Computed values

1. Na2PbInF8 in #47: DFT-r2SCAN cell volume per atom 12.9 Å3/atom
2. Pd2Pt5Sb in #55: DFT-r2SCAN cell volume per atom 15.8 Å3/atom
3. V2MoMnB4 in Pmm2: DFT-r2SCAN cell volume per atom 9.2 Å3/atom
4. Sr2MnS3 in #62: DFT-r2SCAN cell volume per atom 24.1 Å3/atom
5. LaInS3 in P21/m: r2SCAN+rVV10 cell volume per atom 26.3 Å3/atom
6. TcIBr3 in #9: r2SCAN+rVV10 cell volume per atom 30.9 Å3/atom
7. Ca3Mg2In in #65: DFT-r2SCAN cell volume per atom 30.0 Å3/atom
8. strontium monoaluminate (SrAl2O4) in #178: DFT-r2SCAN cell volume per atom 13.7 Å3/atom; vs observed: SrAl2O4 (P21): volume 13.71 Å³/atom (diffraction)